DFT results

trigonal CdZnTe$_2$ (space group P3m1, No. 156) by DFT (PBE) → volume 32.9 Å³ per atom
rhombohedral PtAu (space group R$\bar{3}$m, No. 166) by PET-MAD-S 1.6 (machine-learned potential) → volume 16.3 Å³ per atom
monoclinic CdMnSe$_2$ (space group C2/m, No. 12) by DFT (PBEsol) → volume 20.7 Å³ per atom
Lu (space group Fm-3m) by DFT (PBEsol) → volume 27.6 Å³ per atom [observed: Lu (P63/mmc): volume 29.69 Å³/atom (diffraction)]
rhombohedral ZrTiSiN (space group R3m, No. 160) by DFT-LDA → volume 13.5 Å³ per atom
monoclinic CuGaI$_4$ (space group P2/m, No. 10) by r2SCAN+D3(BJ) → volume 31.0 Å³ per atom [observed: CuGaI4 (I-4): volume 35.91 Å³/atom (diffraction)]
orthorhombic Ni$_5$CuBi$_2$ (space group Amm2, No. 38) by revPBE → volume 15.4 Å³ per atom
monoclinic Ta$_3$Nb$_2$C$_5$ (space group C2/m, No. 12) by DFT (PBEsol) → volume 11.0 Å³ per atom
NiCu2Al3 (space group P-3m1) by EAM (force field) → volume 13.8 Å³ per atom
tetragonal Cd$_2$MgTe$_3$ (space group I$\bar{4}$m2, No. 119) by PET-OMat-S (machine-learned potential) → volume 35.7 Å³ per atom
gallium antimonide-I by DFT (PBE) → volume 30.4 Å³ per atom
Ga2SbAs (space group P3m1), +3% biaxial strain in the (0001) plane by DFT (PBE) → volume 28.1 Å³ per atom
AgCl (space group F-43m), +1% uniaxial strain along [110] by DFT (PBE) → volume 27.7 Å³ per atom [observed: unstrained AgCl (Fm-3m): volume 21.33 Å³/atom (diffraction)]
orthorhombic rubidium aluminate (space group Pna2$_1$, No. 33), -1% biaxial strain parallel to (001) by SevenNet-l3i5+D3(BJ) (machine-learned potential) (remark: doubtful) → volume 15.3 Å³ per atom [observed: unstrained RbAlO2 (Fd-3m): volume 15.47 Å³/atom (diffraction)]
NbMoCu6 (space group P-6m2) by r2SCAN meta-GGA → volume 13.0 Å³ per atom
hexagonal AuScTe$_2$ (space group P$\bar{6}$m2, No. 187), at 2 GPa by SevenNet-l3i5 (machine-learned potential) → volume 32.9 Å³ per atom